PBE+U gives cubic Ba2MnMoO6 (Fm-3m) (remark: doubtful: the moment doesn't fit the electron count, so bands are partly filled on this k-mesh) a largest spin moment on one atom of 4.006 μB. Measurements on it find an ordered moment of 3.87 μB (for Mn, in a non-collinear model, at 1.5 K, by neutron diffraction, on a powder).